Simulation summary

1. copper tantalum oxide Cu2Ta4O11 [C2/c]: Boltzmann equation in r2SCAN share of the lattice thermal conductivity that is tunnelling between modes at 300 K by the Boltzmann equation in r2SCAN 48.86 %, ratio of the best direction's lattice thermal conductivity to the worst's at 300 K by the Boltzmann equation in r2SCAN 1.71, lattice thermal conductivity in its worst direction at 300 K by the Boltzmann equation in r2SCAN 1.22 W/(m K), mean width of the phonons, as a share of their frequency, at 300 K by the Boltzmann equation in r2SCAN 7.05 %, mean lattice thermal conductivity at 300 K by the Boltzmann equation in r2SCAN 1.51 W/(m K)
2. tantalum oxide Ta6O [C2/m]: r2SCAN, for the best-conducting or the mean polarisation (remark: above a zero of ε1 at 1.21 eV that is too damped to count) energy of the lowest plasmon for the best-conducting or the mean polarisation 21.55 eV
3. Co4InO8 [F-43m]: r2SCAN+U density 5.82 g/cm³, energy above competing phases 110 meV/atom
4. SmBS3 [Pna21]: r2SCAN volume 20 Å³ per atom; vs lab value: volume 19.53 Å³/atom (298 K, diffraction)